- h-RuScSi: PBEsol a 6.855 Å, length of lattice vector c 3.332 Å, density ρ 6.398 g/cm^3, average nearest-neighbor distance 2.538 Å, Ru–neighbour distance averaged over the 4 closest atoms 2.504 Å [measured: a = 6.851, c = 3.423 Å]
- InAlGaP3 [Cm]: PET-OMAD-S (machine-learned potential) GH 34.06 GPa, Hill-averaged Young's modulus 87.47 GPa, highest zone-center phonon frequency of the computed cell 454.7 cm⁻¹, mixing enthalpy with respect to C2/m InGa₂P₃ and C2/m InAl₂P₃ -2.426 meV per atom, isotropic Poisson ratio (VRH) 0.284, Vickers hardness predicted by an empirical model 5.143 GPa
- tetragonal ordered Ba₀.₇₅Sr₀.₂₅RhCoSn₂ [#107]: PBEsol average DOS within approximately ±0.4 eV of the Fermi level 0.833 states/eV per atom, highest zone-center phonon frequency of the computed cell 219.6 cm⁻¹, mixing enthalpy with respect to P4/nmm BaRhCoSn₂ and P4/nmm SrRhCoSn₂ 1.010 meV per atom
- (112̄0)-oriented rhombohedral Hf₂N₄TiV surface [#166], 4.6 Å film: r²SCAN work function φ 3.31 eV